We ran r2SCAN+rVV10 on the (141) surface of B3AsP2 (space group Imm2) and found that its surface energy σ is 2.15 J m-2.

When ordered Mg₀.₅Hg₀.₅Te (space group I4̄2d, tetragonal) is calculated with DD-r2SCANH with spin-orbit coupling, the theoretical bandgap energy is 1.64 eV.

When SrW₃ (space group P2₁/m, monoclinic) is calculated with DFT-r2SCAN, the E_f is 0.36 eV atom⁻¹.

When YCrNbO6 (space group P21/c) is calculated with r2SCAN+U, the E_f is -3.00 eV atom⁻¹.

We ran r2SCAN+U on a (101̄4) slab of manganese titanate-II and found that its surface energy σ is 1.28 J m-2.

When Mn₃Ga (space group Pm3̄m, cubic) is calculated with DFT-r2SCAN, the ΔE = E(FM) − E(lowest order, noncollinear included) is 159 meV per magnetic atom.

We ran DFT-r2SCAN on PaIr3B2 (space group P4/mmm) and found that its magnetic moment is 0.00 μB/atom.

When In₂GeO₂ (space group Immm, orthorhombic) is calculated with DFT-r2SCAN, the crystal density is 6.00 g/cm3, the formation energy ΔEcp relative to the most competing phases is 318 meV atom⁻¹, the cohesive energy per atom is 3.79 eV atom⁻¹ and the density of states at the Fermi energy is 0.35 per eV per atom.

When MnCoB₂ (space group Pmma, orthorhombic) is calculated with DFT-r2SCAN, the maximum on-site magnetic moment is 2.23 Bohr magnetons, the Js is 0.00 T, the absolute value of the spin polarization at EF is 0.00 % and the energy gain of the FM state over the most stable alternative spin configuration is -18 meV per magnetic atom. Experimentally, Co0.5Mn0.5B (alloy, Pnma) has a saturation moment per atom of 0.4245 μB (VSM).

We ran r2SCAN+U+rVV10 on Fe₃(HPO₄)(H₂PO₄)(OH)₆·6H₂O (space group P1, triclinic) and found that its bulk modulus B0 is 58 GPa.

We ran DFT-r2SCAN on BaAlRhO₄ (space group R3̄, rhombohedral) and found that its magnetic moment is 0.00 μB/atom.

When Zn₄SiN₄ (space group Pc, monoclinic) is calculated with DFT-r2SCAN, the E_f is -0.42 eV atom⁻¹.

When Co3Ir (space group P63/mmc) is calculated with DFT-r2SCAN, the bulk modulus B0 is 247 GPa.

We ran r2SCAN+U+rVV10 on vanadium tetrafluoride (space group I4/mmm, tetragonal) and found that its crystal density is 3.60 g/cm3 and its formation energy ΔEcp relative to the most competing phases is -35 meV atom⁻¹. When VF4 (P21/m) is measured, the density is 3.15 g/cm³.

When the (121) surface of LaVMnB6 (space group Imm2) is calculated with DFT-r2SCAN, the surface energy σ is 2.06 J m-2.

When BiPd2ZrS6 (space group Pm) is calculated with r2SCAN+rVV10, the E_f is -0.80 eV atom⁻¹.